DFT results

ordered W$_{0.5}$Mo$_{0.5}$O$_{3}$ (R3) by r2SCAN => density 5.79 g/cm³, energy above competing phases 19 meV/atom, cohesive energy 6.00 eV/atom
FeIBrF (P-4m2) by r2SCAN+rVV10 => density 4.81 g/cm³, energy above competing phases 31 meV/atom, cohesive energy 3.36 eV/atom
SrSn3Te4 (P4/mmm) by r2SCAN+rVV10 => formation energy -0.69 eV per atom
SrBr$_{2}$·H$_{2}$O (Pnma) by r2SCAN+rVV10 => calculated band gap 5.06 eV
BaFe$_{2}$OS$_{2}$ (Pmmn) by r2SCAN => density 4.43 g/cm³, energy above competing phases 6 meV/atom, cohesive energy 4.85 eV/atom
NaBaBi (P-62m) by PBE => calculated least direct gap 0.31 eV
Cd$_{4}$CsSr (Imm2) by r2SCAN => volume 32.6 Å³ per atom
Pt2P (I4/mmm) by PBE => bulk modulus 187 GPa
I$_{2}$OSr$_{2}$ (Ibam) by HSE06 => calculated least direct gap 4.50 eV
RbPaF6 (Cmme) by r2SCAN => volume 18.0 Å³ per atom; vs experiment: volume 17.73 Å³/atom (diffraction)
Sm4Mg13Ni4Cd3 (#38) by r2SCAN (remark: 4f moments left out) => magnetic moment 0.00 μB per atom
Gd2Ir3Ga (R-3m) by PBE => formation energy -0.80 eV per atom
AgAuCsSb (P3$_{2}$12) by HSE06 => formation energy -0.32 eV per atom
CoPd12B6 (R-3) by r2SCAN (remark: the magnetic order is undecided) => magnetic moment 0.00 μB per atom
Ca3PBr3 (Pm-3m) by DD-RSH-CAM with spin-orbit coupling => calculated excess of the least direct gap over the band gap by DD-RSH-CAM 0.00 eV
BeGe$_{2}$S$_{6}$Sr (I4/mcm) by r2SCAN => formation energy -0.69 eV per atom
cubic potassium hexahydridosilicate (Fm$\bar{3}$m) by DD-r2SCANH => calculated band gap 4.73 eV
GaRh$_{2}$Tl (P6$_{3}$/mmc) by r2SCAN => formation energy -0.21 eV per atom
Li2ZnO2 (Fdd2) by a learned potential, harmonic, on a structure that the potential relaxed and DFT didn't => lowest optical phonon at Γ (negative if imaginary) by a learned potential 150 cm⁻¹, highest phonon at Γ without the LO shift by a learned potential 654 cm⁻¹, lowest phonon among the waves that double the cell (negative if imaginary) by a learned potential 98 cm⁻¹, most imaginary phonon (negative, or 0 if there is none) by a learned potential 0 cm⁻¹, top of the phonon spectrum by a learned potential 767 cm⁻¹, mean phonon frequency by a learned potential 391 cm⁻¹
AgCa$_{2}$Li (Fm$\bar{3}$m) by r2SCAN => volume 27.2 Å³ per atom
GeReTa (Ima2) by r2SCAN => volume 15.6 Å³ per atom
BiBr$_{2}$CuTe (R3m) by an optimally tuned hybrid (PBE-based) => tuned share of exact exchange at short range 30.5 %, spread of the Wannier function that it's tuned on 0.53 Å²
LuMgTl(11$\bar{2}$1) slab (P$\bar{6}$2m) by r2SCAN => surface energy 1.05 J/m²
half-Heusler IrSnTi, spin polarisation off by r2SCAN => shear modulus 30 GPa, Young's modulus 85 GPa
Eu$_{2}$Ge$_{2}$O$_{7}$ (C2/m) by the free ion's multiplets => free f ion's effective moment at 300 K 3.1 μB
germanium arsenide (P6$_{3}$mc) by r2SCAN+D4 => formation energy 0.05 eV per atom
Li$_{3}$Mg$_{2}$N$_{3}$Zn (Imm2), gap: HSE06, wavelength: 400, thickness: 500 by an independent-particle absorption spectrum (r2SCAN, shifted to HSE06's gap) => Abbe number 15.0
AgO (P6222), no spin by r2SCAN => volume 13.0 Å³ per atom; vs experiment: AgO (C2/c): volume 13.33 Å³/atom (diffraction)
chromium gallium carbide (P6$_{3}$/mmc) by r2SCAN => magnetic moment 0.00 μB per atom
AsGa$_{4}$Hf$_{4}$Lu (Pmmn) by r2SCAN => bulk modulus 119 GPa
CsAlGe2S6 (P1) by PBE => density 3.09 g/cm³, energy above competing phases -22 meV/atom, cohesive energy 3.76 eV/atom
chromium(II) diphosphate (C2/m) by r2SCAN => formation energy -2.25 eV per atom